* orthorhombic Mg₃Ta₂O₈ (space group Cmce): HSE06 hybrid DFT theoretical least direct gap 6.30 eV, theoretical band gap with spin-orbit coupling 6.30 eV, theoretical least direct gap with spin-orbit coupling 6.30 eV
* monoclinic MnH₂F₆ (space group C2/c): HSE06 hybrid DFT theoretical least direct gap 4.49 eV
* tetragonal CdFeNpO₆ (space group P4₂nm): r²SCAN+U theoretical least direct gap 0.89 eV, theoretical band gap with spin-orbit coupling 0.67 eV
* CuPdO2 (space group Pmna): HSE06 hybrid DFT theoretical least direct gap 3.14 eV
* orthorhombic C₄H₁₄F₅InN₂ (space group Ibam): HSE06 hybrid DFT theoretical least direct gap 7.52 eV, theoretical band gap with spin-orbit coupling 7.48 eV
* rhombohedral KCeIn₂Br₆ (space group R3): HSE06 hybrid DFT theoretical least direct gap 3.97 eV
* trigonal EuZnIO₆ (space group P312): HSE06 hybrid DFT theoretical least direct gap 2.75 eV
* C4H10CuIN2 (space group C2/m): HSE06 hybrid DFT theoretical least direct gap 3.87 eV, theoretical band gap with spin-orbit coupling 3.86 eV, theoretical least direct gap with spin-orbit coupling 3.86 eV
* monoclinic Mn₂IrBr₈ (space group C2/m): HSE06 hybrid DFT theoretical least direct gap 0.45 eV
* monoclinic Fe₂PdI₈ (space group C2/m): r²SCAN+U+rVV10 theoretical least direct gap 1.16 eV, theoretical band gap with spin-orbit coupling 1.02 eV
* monoclinic Li₂Al₂Te₃Se (space group C2): HSE06 hybrid DFT theoretical least direct gap 3.13 eV, theoretical band gap with spin-orbit coupling 2.93 eV, theoretical least direct gap with spin-orbit coupling 2.93 eV
* orthorhombic Na₃Pm₂(BO₃)₃ (space group Amm2): HSE06 hybrid DFT (remark: 4f levels left out) theoretical least direct gap 5.52 eV
* hexagonal Ca₅V₃O₁₃ (space group P6₃/m): HSE06 hybrid DFT theoretical least direct gap 3.43 eV
* monoclinic NaC₆O₂Br₄ (space group P2₁/c): HSE06 hybrid DFT theoretical least direct gap 1.33 eV
* NiSb3(PO4)6 (space group R3): HSE06 hybrid DFT theoretical least direct gap 2.50 eV, theoretical band gap with spin-orbit coupling 2.48 eV
* tetragonal Ag₂InGaSe₄ (space group I4̄): HSE06 hybrid DFT theoretical least direct gap 1.18 eV, theoretical band gap with spin-orbit coupling 1.14 eV; vs observed: AgGa0.5In0.5Se2 (alloy, I-42d): band gap 1.4 eV (optical transmission edge)
* triclinic C₁₁H₁₁ClN₂O₃ (space group P1̄): HSE06 hybrid DFT theoretical least direct gap 3.84 eV, theoretical band gap with spin-orbit coupling 3.80 eV
* monoclinic Ba₄Cu₂O₇ (space group P2₁/c): HSE06 hybrid DFT theoretical least direct gap 2.19 eV, theoretical band gap with spin-orbit coupling 2.15 eV
* K3TmF6 (space group P21/c): HSE06 hybrid DFT (remark: 4f levels left out) theoretical least direct gap 8.86 eV
* monoclinic Sr₂CoF₆ (space group P2₁/c): r²SCAN+U theoretical least direct gap 3.92 eV
* monoclinic Na₂Sc₂PaSe₆ (space group C2/m): HSE06 hybrid DFT theoretical least direct gap 1.74 eV
* monoclinic Ca₂MoO₅ (space group C2): HSE06 hybrid DFT theoretical least direct gap 4.49 eV, theoretical band gap with spin-orbit coupling 4.37 eV
* rhombohedral Rb₃Cr(OH)₆ (space group R3̄c): HSE06 hybrid DFT theoretical least direct gap 4.47 eV
* EuBi2O4I (space group P4/mmm): HSE06 hybrid DFT theoretical least direct gap 2.13 eV